Calculated properties

- Cr2Li4O7Tc (No. 1): r2SCAN+rVV10 cell volume per atom 8.6 Å^3/atom
- ZrNI (P21/m): r2SCAN+rVV10 cell volume per atom 23.8 Å^3/atom
- YRu3Be2 (P6/mmm): LDA cell volume per atom 13.8 Å^3/atom
- H2SnSr3 (No. 63): r2SCANh cell volume per atom 27.1 Å^3/atom
- GdPt9 (R-3m): PBE cell volume per atom 17.4 Å^3/atom
- 2H-CsF3Ni: r2SCAN+U+rVV10 cell volume per atom 17.0 Å^3/atom [expt.: volume 17.60 Å³/atom (diffraction)]
- Cu2ZnGeTe4 (I-42m): r2SCAN cell volume per atom 27.2 Å^3/atom
- Ba2NO3Ta (No. 62): r2SCAN cell volume per atom 19.4 Å^3/atom
- γ-Fe2O6W: r2SCAN+U+rVV10 cell volume per atom 10.5 Å^3/atom [expt.: volume 10.59 Å³/atom (diffraction)]
- CuAlTe2 (I-42d): HSE06 cell volume per atom 27.7 Å^3/atom
- RuTi3 (No. 225): PBEsol cell volume per atom 15.0 Å^3/atom
- Nb5Si4 (No. 64): r2SCAN cell volume per atom 16.2 Å^3/atom